Calculated properties

Ga2Al3P2As3 (space group Imm2), (100) surface, 8.0 Å film
functional: HSE06+D3(BJ)
calculated band-gap energy: 1.9 eV

WO3 (space group P21/c), N substituting for O (site 2 of 3), 8.33% N
functional: vdW-DF-cx
net spin magnetization integrated over the cell: 0.931 Bohr magnetons
largest on-site spin moment: 0.618 Bohr magnetons

CoIrGeSi (space group P2_1)
functional: PBE
bulk modulus B_0: 168 GPa

Al6Ag (space group C2/m), neutral Ag-on-Al antisite (AgAl) (next to 3 Ag and 9 Al), 28-atom cell
functional: PBE
D(E) averaged from about 0.4 eV below to about 0.4 eV above E_F: 0.408 states/eV per atom

Sn3GeTe4 (space group Cm), As atom occupying a Te lattice site (AsTe) (site 2 of 3), under +1.2% of biaxial strain in the (10-10) plane ({211} on the underlying cubic axes), 6.25% As
functional: PBE
calculated E_LUMO − E_HOMO: 0.000 eV

(010)-oriented P2Te3 surface (space group Pnma), 3.8 Å film
functional: PBEsol
remark: doubtful: it includes the strain energy of another functional's geometry
surface formation energy: 0.1 J m-2

α-GeSe (space group Pnma), sheet, 2 layers
functional: r²SCAN+rVV10
calculated band-gap energy: 1.2 eV
expt.: GeSe (Pnma): band gap = 1.26 eV (nanostructure, 4 layers, diffuse reflectance)

Sn3HfS8 (space group C2/m), 2D form, 1 layer
functional: r²SCAN+D3(BJ)
formation enthalpy: -0.8 eV atom⁻¹

(11-20)-oriented Cd2SeTe surface (space group P3m1), 6.8 Å film
functional: PBE
VBM depth below vacuum: 5.6 eV

HfZrBrCl5 (space group Cm)
functional: rev-vdW-DF2
atomic volume: 27 A^3/atom

Cd2Mg2STe3 (space group Pmm2)
functional: mBJ
calculated largest spacing between adjacent energy levels near the Fermi level: 2.141 eV
calculated E_LUMO − E_HOMO: 2.141 eV

FeInO3 (space group P6_3/mmc), neutral Fe vacancy defect (VFe), 30-atom cell
functional: PBE
D(E) averaged from about 0.4 eV below to about 0.4 eV above E_F: 0.395 states/eV per atom
spin polarization around the Fermi energy: -55.44 %
net spin magnetization integrated over the cell: 13.47 Bohr magnetons
largest on-site spin moment: 2.771 Bohr magnetons